First-principles data

## Sr2Cu2ZnO2S2 in I4/mmm
DFT-r2SCAN results
atomic volume: 15.7 Å3/atom

## Ca3(BO3)As in P63/mmc
DFT-r2SCAN results
atomic volume: 16.9 Å3/atom

## h-ditungsten trinitride
r²SCAN+rVV10 results
atomic volume: 11.1 Å3/atom

## barium zinc oxysulfide in Cmcm
DFT-r2SCAN results
atomic volume: 19.5 Å3/atom
expt.: volume 19.47 Å³/atom (240 K, diffraction)

## CrVO4-type indium orthophosphate
DFT-r2SCAN results
atomic volume: 12.2 Å3/atom
expt.: volume 11.75 Å³/atom (diffraction)

## MnSnSb2O8 in Cmmm
r²SCAN+U results
atomic volume: 11.9 Å3/atom

## Ba3VO5 in I4/mcm
r²SCAN+U results
atomic volume: 17.4 Å3/atom

## NH4NiPO4·H2O in Pmn21
r²SCAN+U+rVV10 results
atomic volume: 8.1 Å3/atom

## ZnScCrS4 in Imma
DFT-r2SCAN results
atomic volume: 19.2 Å3/atom

## BaZnSnF6 in P3
DFT-r2SCAN results
atomic volume: 15.0 Å3/atom

## NaCeSe2 in R-3m
r²SCAN+rVV10 results
atomic volume: 27.4 Å3/atom

## AgBiCr4O14 in I4
DFT-r2SCAN results
atomic volume: 14.7 Å3/atom
expt.: volume 14.67 Å³/atom (diffraction)

## spinel cadmium dichromium tetraoxide
r²SCAN+U results
atomic volume: 11.5 Å3/atom
expt.: volume 11.34 Å³/atom (diffraction)

## CaInMoF6 in P-31c
r²SCAN+U results
atomic volume: 18.5 Å3/atom

## strontium zinc niobate in P-3m1
DFT-r2SCAN results
atomic volume: 12.9 Å3/atom

## GaVF6 in R-3
r²SCAN+U results
atomic volume: 12.0 Å3/atom